Simulation summary

r2SCAN+rVV10 predicts that tetragonal SiBr4 [I-42m] (under an applied pressure of 2 GPa) has a mean atomic volume of 28 Å3/atom. As measured, SiBr4 (P21/c) at ambient pressure has a volume of 33.91 Å³/atom (147 K, diffraction).